| compound | symmetry | system | functional | remark | computed lowest direct band-gap energy E_dir [eV] | experimental value |
|---|---|---|---|---|---|---|
| B4 MgS | - | +1.6% (0001) biaxial strain, out-of-plane dimension fixed | GW (G0W0@PBE) | - | 4.872 | - |
| thortveitite-type In2Ge2O7 | C2/m | - | GGA-PBEsol | - | 1.687 | band gap 4.43 eV |
| MoSSe | P-6m2 | - | B3LYP | - | 1.736 | - |
| ordered GaTe0.25Se0.25S0.5 | P3m1 | (0001) plane strained biaxially by +1.6% | HSE06@PBE | - | 1.043 | - |
| Cd6S3Se2Te | Cm | uniaxially strained by -1.5% along [001], zero transverse strain | HSE06@PBE | - | 1.359 | - |
| BN | P-6m2 | shear strain of +1.5% between the [1-100] and [0001] directions | vdW-DF-cx | - | 4.201 | BN (hexagonal (layered), P63/mmc): smallest direct gap 6.42 eV (film, 300 K, photocurrent excitation spectroscopy) |
| ScBiAl2O6 | R3 | -1.6% [0001] uniaxial strain | mBJ | - | 3.880 | - |
| MgGeN2 | P3m1 | +2% biaxial strain in the (0001) plane | PBE+D3(BJ) | doubtful: the gap is so narrow that the bands may be crossed or inverted | 0.121 | MgGeN2 (Pna21): band gap 4.28 eV (film, optical transmittance) |
| ordered ZnSn0.5Ge0.5O3 | R3 | - | GGA-PBE | - | 1.157 | - |
| GaAlN2 | P3m1 | - | HSE06@PBE | - | 4.058 | - |
| ZB InP | - | -1% [110] uniaxial strain | PBE0 | - | 1.977 | unstrained InP (cubic (-43m), F-43m): band gap 1.35 eV |
| Mg2SSe | P-4m2 | - | HSE03 | - | 3.633 | - |
| Cs4MgAs2Cl12 | R-3m | - | HSE06@PBE | - | 4.163 | - |
| Ba2CaHf3O9 | Amm2 | - | HSE06@PBE | - | 5.681 | - |
| cubic SrZrO3 | Pm-3m | at 3 GPa | PBE0@PBE | - | 6.293 | - |
| CsLiClI | R3m | - | GGA-PBE | - | 3.664 | - |
| InGaAl4N6 | Cm | - | HSE06@PBE | - | 3.653 | - |
| GeHf2O6 | C2 | - | GGA-PBE | - | 4.458 | - |
| ordered InP0.5As0.5 | P-4m2 | - | GW (G0W0@PBE) | - | 0.777 | - |
| ordered GaP0.25As0.75 | Pm | at 1.5 GPa | HSE06@PBE | - | 1.567 | GaP0.25As0.75 (alloy, F-43m): band gap 1.72 eV (film, photoluminescence) |
| CdSO4 | F-43m | at 1.5 GPa | DFT-LDA | - | 3.841 | - |
| ZrGe3O8 | C222 | (001) plane strained biaxially by -0.5% | HSE06@PBE | - | 3.983 | - |
| enargite-type Cu3PSe4 | - | +1% (100) biaxial strain, out-of-plane dimension fixed | PBE+D3 | - | 0.149 | Cu3PSe4 (Pmn21): optical gap 1.4 eV (at room temperature, by diffuse reflectance, on a powder) |
| Cs2LiSbI6 | Fm-3m | at 1.5 GPa | HSE | - | 2.768 | - |